DFT results

Q: What does PET-OMat-S (machine-learned potential) give for Ge7SSe5Te (R3m, rhombohedral)?
A: The volume is 24.2 Å³ per atom.

Q: What does r2SCAN-L give for AlB5N6 (P3m1) (at 10 GPa)?
A: The volume is 6.5 Å³ per atom.

Q: What does r2SCAN give for TiTaGe (P4/nmm)?
A: The volume is 17.0 Å³ per atom.

Q: What does optB88-vdW give for Hf4AuC2S (P-6m2, hexagonal)?
A: The volume is 15.7 Å³ per atom.

Task: estimate the N12 result for In2AlP2As (P3m1) (+0.5% biaxial strain in the (0001) plane).
Answer: volume 24.2 Å³ per atom

Task: estimate the HISS result for MnCo2Ge (Fm-3m, cubic) (P = 10 GPa).
Answer: volume 11.3 Å³ per atom

Task: estimate the r2SCAN+SOC result for Ba2PbF6 (Immm, orthorhombic).
Answer: volume 18.9 Å³ per atom

Task: estimate the PBEsol result for B3P2N (P3m1).
Answer: volume 9.7 Å³ per atom

Q: What does PET-MAD-S 1.6+D3(BJ) (machine-learned potential) give for PtCl3I (C2/m, monoclinic) (under biaxial strain of +1.2% in the (001) plane)?
A: The volume is 25.0 Å³ per atom.

Q: What does LDA give for CdSiF6 (R-3, rhombohedral) (under biaxial strain of -1% in the (10-10) plane)?
A: The volume is 11.3 Å³ per atom.

Task: estimate the LDA result for Na2PbGeTe4 (I-42m, tetragonal).
Answer: volume 29.0 Å³ per atom

Measurements on LaTaO4 (Cmc21) find a volume of 13.70 Å³/atom (diffraction).
Q: What does r2SCAN give for orthorhombic LaTaO4?
A: The volume is 13.7 Å³ per atom.

Task: estimate the LDA result for CaMgS2O8 (P-3m1, trigonal).
Answer: volume 11.8 Å³ per atom

Q: What does optB88-vdW give for RuRhZnSn (F-43m, cubic)?
A: The volume is 15.3 Å³ per atom.

Task: estimate the N12 result for vacancy-ordered double perovskite Cs2SnBr6.
Answer: volume 38.3 Å³ per atom

Task: estimate the HSE06 result for Au3Ag4 (Immm, orthorhombic).
Answer: volume 17.6 Å³ per atom